First-principles data

With r2SCANh, we obtain for Cs1 In1 O4 Si1 (R-3, No. 148) an atomic volume of 19.6 Å3/atom.
With r2SCAN, we obtain for Zr2Fe (I4/mmm) an atomic volume of 18.8 Å3/atom. In the lab, Zr2Fe (I4/mcm) shows a volume of 19.01 Å³/atom (diffraction).
With r2SCAN+rVV10, we obtain for Ga2 Mg2 N5 P1 (P21, No. 4) an atomic volume of 11.0 Å3/atom.
With r2SCAN, we obtain for O12 Tc3 Ti1 (R3, No. 146) an atomic volume of 12.4 Å3/atom.
Calculations on Co2 Si1 Ti1 (P63/mmc, No. 194) with r2SCAN yield an atomic volume of 12.4 Å3/atom.
Calculations on Ba1 Mg1 Se6 Sn2 (P21/c, No. 14) with r2SCAN yield an atomic volume of 27.4 Å3/atom.
Calculations on C2 Cr5 Se1 (Cmmm, No. 65) with r2SCAN yield an atomic volume of 13.1 Å3/atom.
Calculations on Bi4 Sc1 Si1 (P-1, No. 2) with r2SCAN+rVV10 yield an atomic volume of 29.7 Å3/atom.
With r2SCAN, we obtain for N6 Nb1 Si2 Ta1 (Pmc21, No. 26) an atomic volume of 11.7 Å3/atom.
Calculations on Al3 Cd1 Sb5 (P2/c, No. 13) with r2SCAN+rVV10 yield an atomic volume of 30.8 Å3/atom.
With r2SCAN, we obtain for NbN2 (Cmce) an atomic volume of 9.0 Å3/atom.
Calculations on tricobalt tetraselenide (P-31m, No. 162) with r2SCAN yield an atomic volume of 16.8 Å3/atom. Experimentally, Co3Se4 (C2/m) has a volume of 16.29 Å³/atom (diffraction).
With r2SCAN+rVV10, we obtain for P12O25 (Pmn21) an atomic volume of 11.9 Å3/atom.
With r2SCAN+rVV10, we obtain for Ag4 Te4 W1 (P-1, No. 2) an atomic volume of 24.0 Å3/atom.
With r2SCAN+rVV10, we obtain for hafnium molybdate (C2/c, No. 15) an atomic volume of 11.4 Å3/atom.
Calculations on Au2 Co2 O5 (Cm, No. 8) with r2SCAN+U yield an atomic volume of 11.1 Å3/atom.
With r2SCAN+U, we obtain for Fe3 O7 Os1 (P-1, No. 2) an atomic volume of 10.6 Å3/atom.
With r2SCAN, we obtain for Nb2Cr4C3 (Amm2) an atomic volume of 12.3 Å3/atom.
With r2SCAN, we obtain for O4 Sn1 Sr3 (P4/mmm, No. 123) an atomic volume of 17.0 Å3/atom.
With r2SCAN, we obtain for Ca3MoO5 (C2/c) an atomic volume of 13.0 Å3/atom.
With r2SCAN, we obtain for ScSiCN (P63mc) an atomic volume of 11.2 Å3/atom.
With r2SCAN, we obtain for rock-salt ScN (Fm-3m) an atomic volume of 11.4 Å3/atom. Experimentally, it has a volume of 11.39 Å³/atom (diffraction).
With r2SCAN, we obtain for Mg1 Ru1 (C2221, No. 20) an atomic volume of 15.9 Å3/atom.
With r2SCAN, we obtain for Al1 Au6 Si1 (C2, No. 5) an atomic volume of 17.5 Å3/atom.